Computed values

With r²SCAN, we obtain for Zr2NiAu (P4mm) a phonon-limited basal-plane resistivity at room temperature of 21.53 μΩ·cm, a phonon resistivity ρ_ph parallel to c at room temperature of 21.67 μΩ·cm, an electron-phonon coupling strength λ of 0.339 and an electronic MFP λ_e (T = 300 K) of 6.561 nm. With r²SCAN, we obtain for PtCoO2 delafossite a phonon-limited basal-plane resistivity at room temperature of 2.359 μΩ·cm, a phonon resistivity ρ_ph parallel to c at room temperature of 5067 μΩ·cm, an electron-phonon coupling strength λ of 0.067 and an electronic MFP λ_e (T = 300 K) of 64.61 nm. Measurements on PtCoO2 (R-3m) find a resistivity of 1.8 μΩ cm (delafossite 3R, single crystal, in the basal plane, 295 K, electrical transport) and a resistivity of 1.82 μΩ cm (in the basal plane, 295 K, ion-beam-patterned bars). Calculations on tetragonal TiTaWRu (P4mm, No. 99) with r²SCAN yield a phonon-limited basal-plane resistivity at room temperature of 9.020 μΩ·cm, a phonon resistivity ρ_ph parallel to c at room temperature of 12.45 μΩ·cm, an electron-phonon coupling strength λ of 0.301 and an electronic MFP λ_e (T = 300 K) of 12.22 nm. Calculations on tetragonal V3W5 (P4/mmm, No. 123) with r²SCAN yield a phonon-limited basal-plane resistivity at room temperature of 4.768 μΩ·cm, a phonon resistivity ρ_ph parallel to c at room temperature of 6.094 μΩ·cm, an electron-phonon coupling strength λ of 0.219 and an electronic MFP λ_e (T = 300 K) of 17.57 nm.